formula	space group	case	functional	remark	mean atomic volume [Å^3/atom]	lab value
Zr₈Si₇Ge	C2/m	-	PET-MAD-S 1.6 (machine-learned potential)	-	18.6	-
B2 AgSc	-	-	PET-OMat-S (machine-learned potential)	-	20.3	volume 19.86 Å³/atom (diffraction)
MnBN₂	P6̄m2	-	LDA	-	12.1	-
wurtzite HgTe	-	-	SevenNet-l3i5 (machine-learned potential)	-	37.0	HgTe (F-43m): volume 33.70 Å³/atom (diffraction)
Lu₃Cr₂Ge₃	Cmcm	-	PBE	-	19.6	-
MnB₂	P6/mmm	-	r2SCAN	not the ground state; doubtful	8.0	volume 7.92 Å³/atom (diffraction)
HfZr₃S₂Se₆	Pm	-3% axial strain in the [010] direction	SevenNet-0+D3(BJ) (machine-learned potential)	-	23.3	-
NaTiSi₂O₆	C2/c	-1.5% axial strain in the [100] direction	MACE-MPA-0 (machine-learned potential)	-	11.3	unstrained NaTiSi2O6 (C2/c): volume 10.94 Å³/atom (260 K, diffraction)